Calculated properties

PBEsol predicts that Fe<sub>4</sub>PtNi<sub>3</sub> [P4/mmm] (+4.5% shear strain between [001] and [110]) has a net magnetic moment μ of 1.59 μB per atom. mBJ gives Mn2OSe [P-4m2] (+2% biaxial strain in the (001) plane) a net magnetic moment μ of 0.00 μB per atom. r2SCAN gives Mn<sub>3</sub>FeSi<sub>4</sub> [R3] a net magnetic moment μ of 0.93 μB per atom. PBE+U gives FeMn<sub>2</sub>Pb<sub>2</sub>O<sub>8</sub> [P2<sub>1</sub>/m] a net magnetic moment μ of 0.00 μB per atom. PBE gives VMnN [I41md] (remark: doubtful) a net magnetic moment μ of 0.34 μB per atom. revTPSS predicts that HfTi2TaO8 [Pmmm] has a net magnetic moment μ of 0.06 μB per atom. vdW-DF gives a sheet of CoBi2Te4 a net magnetic moment μ of 0.14 μB per atom. PBE predicts that Nb<sub>3</sub>MoCo<sub>8</sub> [P-4m2] has a net magnetic moment μ of 0.32 μB per atom. r2SCAN gives HfCoSi [F-43m] a net magnetic moment μ of 0.33 μB per atom. r2SCAN predicts that κ-Fe3AlC [Pm-3m] has a net magnetic moment μ of 1.12 μB per atom. LDA predicts that MoReTe<sub>4</sub> [P-6m2] has a net magnetic moment μ of 0.01 μB per atom. rSCAN predicts that SrInMnO<sub>4</sub> [I4mm] (remark: not the ground state) has a net magnetic moment μ of 0.56 μB per atom. PBEsol predicts that GaVCGe [P3m1] (at 4.5 GPa) (remark: doubtful) has a net magnetic moment μ of 0.04 μB per atom. r2SCAN predicts that TlCrV<sub>2</sub>O<sub>8</sub> [P2<sub>1</sub>/m] has a net magnetic moment μ of 0.08 μB per atom. rev-vdW-DF2 predicts that Cr2PtSe2Te4 [P3m1] (-1.5% biaxial strain in the (0001) plane) has a net magnetic moment μ of 0.57 μB per atom. AM05 predicts that Heusler MnRh2Ge [Fm-3m] has a net magnetic moment μ of 1.16 μB per atom. In the lab, MnRh2Ge (Fm-3m) shows a saturation moment per atom of 1.155 μB (saturation magnetisation).